First-principles data

With GGA-PBE, we obtain for NaSb in P21/c a formation energy from the elements of -0.34 eV atom⁻¹. In the lab, it shows a formation enthalpy of -66.2 kJ/mol (at 298 K).
With MACE-MPA-0 (a learned potential that was trained on PBE), at its own relaxed structure and not DFT's, we obtain for MnIrSn in F-43m a formation energy from the elements of -0.09 eV atom⁻¹.
With vdW-DF3-opt2, we obtain for orthorhombic B4 Mn3 in No. 71 a formation energy from the elements of -0.42 eV atom⁻¹. In experiments on it, the formation enthalpy is -236.4 kJ/mol (orthorhombic, 298 K).
Calculations on TmAu2 in I4/mmm with optB86b-vdW yield a formation energy from the elements of -0.93 eV atom⁻¹.